DFT results

We ran vdW-DF3-opt2 on hexagonal Lu (lutetium) (space group P63/mmc) and found that its bulk modulus is 50 GPa. In experiments on Lu (P63/mmc), the bulk modulus is 47.6 GPa (hcp, 300 K).
We ran optB86b-vdW on B2 CuZn and found that its bulk modulus is 125 GPa. Experiment gives it a bulk modulus of 116.2 GPa (from measured elastic constants).